{"compound": "Ga₃AlSbPAs₂", "space_group": "Pm, #6", "system": "-1.5% biaxial strain in the (001) plane", "method": "PBE0@PBE", "calculated band-gap energy [eV]": 1.84}
{"compound": "WMoS₂Se₂", "space_group": "P6̄m2, #187", "system": "at 4 GPa", "experiment": "WMoS2Se2 (alloy, P63/mmc): optical gap = 1.74 eV (nanostructure, UV-Vis absorbance)", "method": "GFN1-xTB (tight binding)", "calculated band-gap energy [eV]": 0.80}
{"compound": "NaBiF₂Br₂", "space_group": "P4mm, #99", "system": "+2% biaxial strain in the (001) plane", "method": "GW (G0W0@PBE)", "calculated band-gap energy [eV]": 3.19}
{"compound": "antiperovskite Ca₃GeN", "method": "MS2", "calculated band-gap energy [eV]": 0.00}
{"compound": "ordered Ge₀.₇₅Si₀.₂₅", "space_group": "P6̄m2, #187", "method": "HSE06", "calculated band-gap energy [eV]": 0.73}
{"compound": "GeSi₂O₆", "space_group": "C222, #21", "system": "+3% uniaxial strain along [001], other dimensions held", "method": "HSE06@PBE", "calculated band-gap energy [eV]": 6.48}
{"compound": "KFe₂BiAs", "space_group": "I4mm, #107", "system": "+0.75% biaxial strain in the (100) plane", "method": "WC", "calculated band-gap energy [eV]": 0.00}
{"compound": "AlCdInO₄", "space_group": "R3m, #160", "system": "at 7.5 GPa", "method": "r²SCAN", "calculated band-gap energy [eV]": 1.68}
{"compound": "ordered In₀.₅Al₁.₅O₃", "space_group": "R3, #146", "system": "on the lattice of GaAl3O6", "method": "PBE0", "calculated band-gap energy [eV]": 6.53}
{"compound": "19H-silicon carbide", "experiment": "SiC (2H, P63mc): band gap = 3.3 eV", "method": "HSE06@PBE", "calculated band-gap energy [eV]": 2.91}
{"compound": "Mo₂VReS₈", "space_group": "P6̄m2, #187", "system": "+2% biaxial strain in the (0001) plane", "method": "HSE06", "calculated band-gap energy [eV]": 0.00}
{"compound": "In₃P₂As", "space_group": "Cc, #9", "method": "WC", "calculated band-gap energy [eV]": 0.19}
{"compound": "calcium nitride hydride", "space_group": "P3̄m1, #164", "method": "GW (G0W0@PBE)", "calculated band-gap energy [eV]": 2.48}
{"compound": "NaBaZrBiO₆", "space_group": "F4̄3m, #216", "system": "+2.4% biaxial strain in the (001) plane, other dimensions held", "method": "HSE06@PBE", "calculated band-gap energy [eV]": 2.33}
{"compound": "ordered Sb₀.₅P₁.₅Al", "space_group": "P3m1, #156", "method": "PBEsol", "calculated band-gap energy [eV]": 0.00}
{"compound": "PbAl₂HfO₆", "space_group": "Imm2, #44", "system": "-1% biaxial strain in the (010) plane", "method": "HSE06@PBE", "calculated band-gap energy [eV]": 4.52}